First-principles data

formula	symmetry	system	observed	theory	remark	result
IrO2	P42/mnm	+1% strain applied along the [001] axis	unstrained IrO2 (P42/mnm): volume 10.68 Å³/atom (diffraction)	r²SCAN	-	V/N 10.6 Å^3/atom
ZrNbN2	Pmm2	-	-	WC	-	near-Fermi-level density of states (DOS, window half-width ≈ 0.2 eV) 0.523 states/eV per atom; average vF 3.356 10⁵ m/s
TaTiC2	R-3m	-	-	PBEsol	-	V/N 10.5 Å^3/atom
SnO2	I4/m	-0.8% strain applied along the [001] axis	-	rigid-ion Morse (force field)	-	E(ε) − E(0) 0.877 meV/atom; uniaxial stress σ (positive in tension) -2.340 GPa
NiCs2F6	Fm-3m	-	-	PW91	doubtful	hole conductivity effective mass (directional harmonic mean) 6.371 m_e
Mg5CdO6	Cmmm	at 5 GPa	-	PBEsol	-	conduction-band effective mass 0.30 m_e
Sr2NaSiI	P4mm	+2% strain applied along the [001] axis	-	PBEsol	-	⟨ε⊥⟩ -0.073 %
hexagonal MgB2	-	+3% strain applied along the [1-100] axis	-	PBE	-	⟨ε⊥⟩ -0.335 %
Co3Ti3GeSi2	P-6	-	-	PET-OMat-S (machine-learned potential)	-	lowest optical-branch frequency at the BZ center (negative for an imaginary mode) 65.97 cm-1
Ba2FeNbO6	Amm2	no spin	-	r²SCAN	doubtful	near-Fermi-level density of states (DOS, window half-width ≈ 0.4 eV) 0.419 states/eV per atom
3R-MoSe2	-	under biaxial strain of +1% in the (0001) plane	unstrained MoSe2 (2H, P63/mmc): static permittivity 17.8 (in the basal plane, infrared reflectivity)	PBE+D3(BJ)	-	static dielectric constant 15.3
ordered Mg0.5Zn0.5In2O4	F-43m	at 9 gigapascals	-	HSE06@PBE	-	theoretical band-gap energy 3.30 eV
BaV4O8	C2/m	-	-	r²SCAN	-	magnetization M 0.14 Bohr magnetons per atom
ZrTiO4	Pmn21	-	-	PBE	-	longest Ti–neighbour distance in the first coordination sphere 2.056 angstrom
inverse spinel SnMg2O4	Imma	[010], [001] shear strain component = +3%	-	PET-MAD-S 1.6 (machine-learned potential)	-	E(ε) − E(0) 3.356 meV/atom; shear component of the stress tensor 3.103 GPa
TaVO4	Cmc21	-	-	CHGNet 0.3.0 (machine-learned potential)	without LO-TO splitting	highest phonon wavenumber at q = 0 (without LO–TO splitting) 921 cm-1
Ga3P2As	Imm2	-	-	GFN1-xTB (tight binding)	-	ΘD (elastic) 337.6 K
GeS	-	nanosheet	-	LAK	-	electron affinity (EA) 2.93 eV
FeRu	Pm-3m	-	-	PBE	-	magnetization M 1.48 Bohr magnetons per atom
ordered Cd0.25Zn0.75O	Cm	under biaxial strain of +2.4% in the (001) plane	-	PBEsol	-	longest Zn–neighbour distance in the first coordination sphere 2.031 angstrom; lattice strain Δd/d0 of the (001) planes -3.153 %
tetragonal SnK2Cl6	-	-3% strain applied along the [001] axis	unstrained SnK2Cl6 (P4/mnc): volume 27.61 Å³/atom (diffraction)	PET-MAD-S 1.6 (machine-learned potential)	-	V/N 27.8 Å^3/atom
TiSi4C5	I-4m2	-	-	r²SCAN	-	V/N 10.9 Å^3/atom
ScGa5N6	Cm	-	-	PBEsol	-	calculated density 5.588 g/cm3; average nearest-neighbor distance 1.953 angstrom; unit cell dimension a 11.85 angstrom; lattice parameter b 3.231 angstrom; lattice parameter c 7.664 angstrom; ∠(a, c) of the conventional cell 104.7 °
Ge3Si2C	I-4m2	-	-	PBE	without LO-TO splitting	highest phonon wavenumber at q = 0 (without LO–TO splitting) 532 cm-1
SnBaS3	Imma	-	-	PBE	-	ΔEf -1.01 eV per atom
hexagonal La2O3	P-3m1	-1.5% biaxial strain in the (0001) plane	unstrained La2O3 (P-3m1): electronic permittivity 4 (refractive index squared), refractive index 2	PBEsol	-	lowest optical-branch frequency at the BZ center (negative for an imaginary mode) 103.8 cm-1; orientationally averaged electronic relative permittivity εr,∞ 4.858; mean long-wavelength refractive index 2.204; optical anisotropy Δn (ne − no) -0.032
Ga2TeS	R-3m	-	-	PET-OMat-S (machine-learned potential)	without LO-TO splitting	highest phonon wavenumber at q = 0 (without LO–TO splitting) 141 cm-1
SnHfPb2O6	Pmm2	-	-	MACE-MPA-0 (machine-learned potential)	-	V/N 14.5 Å^3/atom
PbAl	R-3m	-	-	PBEsol	-	V/N 24.5 Å^3/atom
SnAgAu2	Fm-3m	-	-	PBEsol	-	ΔEf -0.08 eV per atom
ordered ReSe0.5Te1.5	P21/m	-	-	r²SCAN	-	near-Fermi-level density of states (DOS, window half-width ≈ 0.4 eV) 0.507 states/eV per atom
NbTaO5	P2/m	under biaxial strain of -1% in the (010) plane	-	PBEsol	-	hole conductivity effective mass (directional harmonic mean) 1.723 m_e; E(ε) − E(0) 4.146 meV/atom; direction-averaged in-plane stress σip (positive for tension) -5.234 GPa